Simulation summary

r²SCAN gives ferruccite (NaBF₄) a magnetic moment of 0.00 μB per atom.
r2SCAN+rVV10 gives PbGe₅Te₆ [P3m1] a formation energy of -0.10 eV per atom.
r²SCAN gives CuSi₅P₂ [P4̄m2] a computed band gap of 0.00 eV.
When BiSBr (Pnma) is measured, the volume is 26.00 Å³/atom (diffraction). r2SCAN+rVV10 predicts that BiSBr [Pnma] has a volume of 28.3 Å³ per atom.
r²SCAN gives CaSn₂ [P3̄m1] a density of 5.05 g/cm³, an energy above competing phases of 61 meV/atom, a cohesive energy of 3.36 eV/atom and a states at Fermi level of 0.11 per eV per atom.
r²SCAN gives Mg₂MnSbN [P4/mmm] a formation energy of -0.61 eV per atom.
r2SCAN+rVV10 predicts that Y₂AsO₄(N₃) [P1̄] (remark: without LO-TO splitting) has a highest zone-center phonon of 2224 cm⁻¹.
r2SCAN+rVV10, averaged at 300 K gives NiSnS₂Br₂ [R3̄m] a mean hole mass of 1.98 mₑ.
Boltzmann equation in PET-MAD, on a structure that the potential relaxed and DFT didn't predicts that CsK₂AuO₂ [Pnnm] (temperature: 300) has a mean lattice thermal conductivity at 300 K by the Boltzmann equation in a learned potential of 0.79 W/(m K), a lattice thermal conductivity in its best direction at 300 K by the Boltzmann equation in a learned potential of 0.88 W/(m K), a lattice thermal conductivity in its worst direction at 300 K by the Boltzmann equation in a learned potential of 0.73 W/(m K), a ratio of the best direction's lattice thermal conductivity to the worst's at 300 K by the Boltzmann equation in a learned potential of 1.20, a mean lattice thermal conductivity with one isotope of each element at 300 K by the Boltzmann equation in a learned potential of 0.79 W/(m K) and a mean width of the phonons, as a share of their frequency, at 300 K by the Boltzmann equation in a learned potential of 5.8 %.
r2SCAN with spin-orbit coupling gives In₂TeSe₂ [I4₁md] an overall share of the conduction edge's spins on one axis in r2SCAN of 50 % and a valley splitting of the valence edge in r2SCAN of 0.000 meV.
r2SCAN+rVV10 gives ZrBr [R3̄m] a magnetic moment of 0.00 μB per atom.
the Bethe-Salpeter equation (on r2SCAN's bands) predicts that KSbBr₂Cl₂ [P2/c] has a binding energy of the lowest singlet exciton by the Bethe-Salpeter equation of 0.901 eV, a height of the first bright exciton above the lowest singlet of 0.000 meV, a total oscillator strength of the first bright exciton of 4.38 per nm³, a best-polarised oscillator strength of the first bright exciton of 13.1 per nm³ and a height of the lowest singlet exciton above the lowest triplet of 584.8 meV.
r²SCAN gives Li₆MgBr₆Cl₂ [Imm2] a density of 3.23 g/cm³, an energy above competing phases of 10 meV/atom and a cohesive energy of 3.27 eV/atom.
PBEsol, from the optical spectrum gives MgZr₂S₄ [P2/m] (wavelength: 633, thickness: 10) a plasma energy of the free electrons of 3.80 eV.
GGA-PBE predicts that Mo3Sb [Pm-3n] has a computed band gap of 0.00 eV.
r2SCAN+D3 predicts that BiNbO₄ [P2₁] has a magnetic moment of 0.00 μB per atom.
HSE predicts that K₂TiO₃ [Cmcm] has a volume of 16.0 Å³ per atom.
at 1550 nm, r2SCAN carried to HSE06's gap by Miller's rule gives BaPbTi₂O₆ [R3m] (wavelength: 1550) a largest phase-matched effective d at 1550 nm of 6.39 pm/V, a phase-matched d²/n³ at 1550 nm of 3.14 pm²/V², a powder's d at 1550 nm of 10.41 pm/V and a d for like polarisations at 1550 nm in the best direction of 18.49 pm/V.
r2SCAN+rVV10 gives RbBrClF [Cm] a formation energy of -1.55 eV per atom.
r²SCAN gives Li4TlTe3 [P4/mmm] a largest atomic moment of 0.21 μB, a magnetisation of 0.00 T and a lead of parallel spins over the best other order of -10 meV per magnetic atom.
In experiments on AlI3 (P21/c), the density is 3.98 g/cm³ (288 to 298 K). HSE06+D3 predicts that AlI₃ [R3̄] has a computed least direct gap of 3.08 eV, a density of 5.12 g/cm³ and an energy above competing phases of -201 meV/atom.
HSE06 with spin-orbit coupling predicts that Ag₂HgSnTe₄ [I4̄2m] has a band gap by HSE06 with spin-orbit coupling of 0.00 eV and a topological band gap by HSE06 of 0.00 eV.
Experimentally, LaF3 (P-3c1) has a band gap of 10.0 eV (approximate value). DD-r2SCANH with spin-orbit coupling predicts that LaF₃ [Pmmn] has a computed band gap of 11.15 eV.
a learned potential, Reuss's bound at 300 K, on a structure that the potential relaxed and DFT didn't predicts that TbNi₂P₂ [I4/mmm] has a Reuss bulk modulus at 300 K by a learned potential of 150.3 GPa.
GGA-PBEsol gives Ni₃Al₄ [P4/mmm] a phonon-limited resistivity at 300 K along the best direction of 6.84 μΩ cm, a ratio of the highest to the lowest resistivity by direction of 1.17, a phonon-limited resistivity at 77 K by Ziman's formula of 0.92 μΩ cm, a rise of the phonon-limited resistivity with temperature at 300 K of 0.38 % per K, a Drude lifetime of the electrons at 300 K of 15.0 fs and a plasma energy in PBEsol of 6.74 eV.
r²SCAN predicts that Tl₃CuSn₂S₆ [P6₃] has an electronic permittivity of 10.12, a lowest optical vibration of 23 cm⁻¹, a highest vibration at Γ, with the longitudinal shift of 310 cm⁻¹, a largest principal refractive index of 3.23 and a mean Born charge of Sn of 4.71 e.
r²SCAN gives MgCoH3 [Pm-3m] a largest atomic moment of 1.14 μB, a magnetisation of 0.00 T and a lead of parallel spins over the best other order of -208 meV per magnetic atom.
r2SCAN+U gives NiCoMn₂O₆ [R3] a largest atomic moment of 2.58 μB, a magnetisation of 0.12 T and a lead of parallel spins over the best other order of -59 meV per magnetic atom.
r²SCAN predicts that Rb₃Lu₂(PO₄)₃ [C2/c] has a formation energy of -2.87 eV per atom.
HSE gives K2ZnSiSe4 [I-4] a computed band gap of 3.30 eV.
r²SCAN predicts that BaHgOTe [Cmc2₁] has a computed Kane energy of the transition across the least direct gap of 3.27 eV and a computed height of the onset of absorption above the band gap of 0.10 eV.
r²SCAN gives MgIn₂SiP₄ [I4̄2m] a density of 3.63 g/cm³, an energy above competing phases of 7 meV/atom and a cohesive energy of 3.54 eV/atom.